Simulation summary

LaY₂Co₂B₂O₃ in I4/mmm, tetragonal (biaxially strained by +0.5% in the (001) plane) was studied in PBEsol+DMFT, where its largest long-lived d-shell local moment in the paramagnetic state equals 0.057 Bohr magnetons, its largest instantaneous d-electron local moment equals 1.342 Bohr magnetons and its effective mass enhancement equals 1.104. Within SevenNet-0 (machine-learned potential), Rb₂OsRuF₁₂ in C2, monoclinic is found to have a heat of formation of -2.09 eV atom⁻¹. La₂GdAg in I4/mmm, tetragonal was studied in DFT-PBEsol, where its ρ equals 7.772 g/cc, its ⟨dNN⟩ equals 3.256 angstrom, its unit cell dimension a equals 5.207 angstrom, its c equals 17.11 angstrom and its ⟨dNN⟩ (Gd site, 4-fold coordination) equals 3.137 angstrom. In the lab, CH3F2NOS (P-1) shows a = 5.22, b = 6.383, c = 7.041 Å (single crystal, 140 K, single-crystal X-ray diffraction, on the paper's own axes). Within HSE06+D3, CH₃F₂NOS in P-1, triclinic (under an applied pressure of 0.5 GPa) is found to have a unit cell dimension a of 5.066 angstrom, a unit-cell edge length b of 6.184 angstrom, a c of 6.886 angstrom, a ρ of 1.940 g/cc and a ⟨dNN⟩ of 1.302 angstrom. Within WC, Cr₂Cu₃Ge in P6₃/mmc, hexagonal (remark: not the ground state) is found to have a mean atomic volume of 13.2 Å³/atom. C₆H₁₄N₄O₆ in P2₁/c, monoclinic (biaxially strained by +3% in the (100) plane) was studied in r²SCANh, where its computed VBM–CBM gap equals 4.40 eV. Ag4Cd2SnGeS8 in Pm (at 4.5 GPa) was studied in DFT-r2SCAN, where its mean atomic volume equals 22.2 Å³/atom. Within PET-OMat-S (machine-learned potential), SbTeSe3 in P21/m (remark: doubtful: it relaxed to a cell whose proportions differ from the given one's by over 8%) is found to have a heat of formation of -0.07 eV atom⁻¹. In the lab, HgS (P3221) shows a = 4.149, c = 9.495 Å (α, cinnabar) and a density of 8.09 g/cm³ (cinnabar). Within r²SCAN+D3(BJ), cinnabar (HgS) in P3221 is found to have a c of 9.556 angstrom, a ρ of 7.997 g/cc and a ⟨dNN⟩ of 2.388 angstrom. Within DFT-HSE06, LaTaN₂O in Fmmm, orthorhombic ([100] axis strained uniaxially by -3%) (remark: doubtful) is found to have a me* of 0.29 m₀. Within SOGGA, Al₂NAs in R-3m, rhombohedral is found to have an electronic density of states near the Fermi level (within about 0.2 eV) of 0.310 states/eV per atom. Within vdW-DF-cx, Na₂ScBiSe₂S₂ in P2/m, monoclinic (biaxially strained by +1% in the (001) plane) (remark: doubtful) is found to have a me* of 0.78 m₀.